Calculated properties

1. ordered K2LiAs0.5P0.5 (Amm2), neutral potassium vacancy defect (VK) (site 2 of 2), -3% biaxial strain in the (001) plane of the ordered structure, 32-atom supercell: PBE calculated widest gap near the Fermi level 0.889 eV, calculated gap between filled and empty levels 0.000 eV
2. MoN (P6_3/mmc), tungsten incorporated on the molybdenum sublattice (WMo) (site 1 of 2), -0.8% (0001) epitaxial strain, dopant fraction 1/16: PBEsol lattice constant a 2.809 Å, lattice constant c 11.36 Å, mean distance from the doped site to its 6 nearest neighbours 2.112 Å, change in volume per atom 0.101 %
3. Co2Ni3Si10 (C2/m), Fe substituting for Ni (site 2 of 2), 1 in 6: PBE density of states within about 0.4 eV of the Fermi level 0.235 states/eV per atom
4. Ga2AlAs2Sb (P3m1), (11-20) surface plane, 10.3 Å slab: TPSS (remark: doubtful: it includes the strain energy of another functional's geometry) surface energy 0.51 J/m²
5. Hf3Ti2MoN6 (Pm): PET-OMAD-S (machine-learned potential) bulk modulus 264 GPa
6. ordered In0.5Ga0.5Bi (P-4m2), (001) surface plane, 9.6 Å slab: PBE+D3(BJ) (remark: doubtful: it includes the strain energy of another functional's geometry) surface energy 0.47 J/m²
7. tetragonal SrTiO3: r2SCAN volume 12.0 Å³ per atom; vs experiment: volume = 11.84 Å³/atom (diffraction)
8. Al5As4Sb (I-4m2), (100) surface, 8.2 Å film: r2SCAN electron affinity 4.22 eV
9. ordered MoS0.25Se1.75 (P3m1), phosphorus incorporated on the selenium sublattice (PSe) (site 3 of 7), 1 in every 21 substituted: PBE+D3(BJ) substitution energy 1.16 eV
10. ordered Sc0.5Al0.5N (Pmmn), (010) surface plane, 8.7 Å slab: PBE (remark: doubtful: it includes the strain energy of another functional's geometry) surface energy 0.95 J/m²
11. B1 MgO, (001) surface plane, 8.5 Å slab: LDA electron affinity 1.79 eV; vs experiment: MgO (Fm-3m): electron affinity = 1.2 eV
12. SnZrGe2Si2N8 (Pm), neutral silicon-on-germanium antisite (SiGe) (site 2 of 2), supercell of 28 atoms: PBE0@PBE calculated widest gap near the Fermi level 3.823 eV, calculated gap between filled and empty levels 3.823 eV